Simulation summary

LC-ωPBE run on 6H-SiC in P63mc, (10-10) plane strained biaxially by -1% finished: computed minimum direct band gap = 9.155 eV; vs lab value: unstrained SiC (3C, F-43m): smallest direct gap = 6.0 eV (298 K)
hybrid DFT (HSE06) run on BaSnZnSb2 in Cmc21, at 2 GPa finished: volume = 30.0 Å³ per atom
hybrid DFT (HSE06) run on TaV2Ga in P4/mmm finished: bulk modulus = 189 GPa
DFT (r2SCAN) run on CsRbCaBrI3 in Imm2 (remark: without LO-TO splitting) finished: highest phonon wavenumber at q = 0 (without LO–TO splitting) = 214 cm^-1
hybrid DFT (HSE06) run on PbSi5C6 in Pmm2 finished: volume = 11.3 Å³ per atom
DFT-PBEsol run on SrLa2Se4 in Fd-3m (remark: doubtful) finished: hole effective mass (harmonic mean over directions) = 0.986 m₀
SevenNet-0 (machine-learned potential) run on In2ScTi5Ag4 in I4/mmm (remark: doubtful: the cell and its end members may not have kept one structure) finished: energy of mixing ΔE_mix (reference states: InSc3Ag2 and InTi3Ag2, both in space group P4/mmm) = 22.70 meV atom⁻¹
hybrid DFT (HSE06) run on Co3N in P6322 (remark: doubtful) finished: volume = 11.1 Å³ per atom
HSE06+D3(BJ) run on Al4Te4BrClI2 in P1 finished: hole effective mass (harmonic mean over directions) = 0.530 m₀, maximum phonon frequency at Γ (simulation cell) = 522.7 cm^-1, energy of mixing ΔE_mix (reference states: Al2Te2ClI and Al2Te2BrI, both in space group Cm) = 0.344 meV atom⁻¹
PET-MAD-S 1.6 (machine-learned potential) run on Zr3C2 in C2/m finished: arithmetic mean of the Voigt and Reuss shear moduli = 98.56 GPa, E_VRH = 237.7 GPa, VRH Poisson's ratio = 0.206, longitudinal sound velocity v_l (polycrystalline) = 6.558 km s⁻¹, speed of sound (shear waves, polycrystal) = 3.990 km s⁻¹, Debye temperature derived from elastic moduli = 521.1 K
GFN1-xTB (tight binding) run on 2H-NbS2 in P63/mmc, +2.4% biaxial strain in the (0001) plane, other dimensions held (remark: doubtful: it relaxed to a cell whose proportions differ from the given one's by over 8%) finished: softest optical mode frequency at q = 0 (negative if unstable) = -44.73 cm^-1
DFT-PBEsol run on GdScO3 in Pnma, -2% uniaxial strain along [001] finished: distance from Gd to its farthest first-shell neighbor = 2.854 Å, average lateral strain = 0.639 %
DFT-PBEsol run on Ti2Sn in Cmmm finished: softest optical mode frequency at q = 0 (negative if unstable) = 103.4 cm^-1
hybrid DFT (HSE06) run on CrZnAl2 in I-4m2 (remark: doubtful: a missing or small moment may come from starting with too little spin, or none) finished: arithmetic mean of the Voigt and Reuss shear moduli = 97.75 GPa, E_VRH = 236.8 GPa, elastic tensor component C11 = 221.1 GPa, elastic tensor component C12 = 126.9 GPa, elastic tensor component C13 = 64.50 GPa, elastic tensor component C33 = 276.3 GPa
HLE17 run on SrMg5Sb4 in P-3m1 finished: hole effective mass (harmonic mean over directions) = 0.268 m₀
hybrid DFT (HSE06) run on NbNiPt in C2/c (remark: without LO-TO splitting) finished: highest phonon wavenumber at q = 0 (without LO–TO splitting) = 277 cm^-1
rSCAN run on NaPd2H in Fd-3m (remark: doubtful: it includes the strain energy of another functional's geometry) finished: enthalpy of formation = -0.19 eV atom⁻¹
hybrid DFT (HSE06) run on Ca4Si2Se7S in Pm, -0.8% biaxial strain in the (100) plane finished: computed minimum direct band gap = 3.327 eV
DFT-PBEsol run on Ba2Rh in P63mc finished: intrinsic resistivity at 300 K = 47.7 uOhm cm
DFT (r2SCAN) run on rock-salt SrO, uniaxial [110] strain of +0.5% finished: volume = 17.3 Å³ per atom; vs lab value: unstrained SrO (Fm-3m): volume = 14.99 Å³/atom (diffraction)
hybrid DFT (HSE06) run on HfNbSn in I4/mmm finished: computed VBM–CBM gap = 0.00 eV
r²SCAN+SOC run on SrMn2F6 in P-31m finished: maximum local spin moment = 4.613 μB, maximum on-site orbital magnetic moment (absolute value) = 0.000 μB
DFT (r2SCAN) run on TaCu3 in P4/mmm finished: computed VBM–CBM gap = 0.00 eV
hybrid DFT (HSE06) run on Rb2LiInF6 in Fm-3m finished: lattice constant a = 8.463 Å, mass density = 4.456 g/cm³, mean nearest-neighbour (NN) spacing = 2.273 Å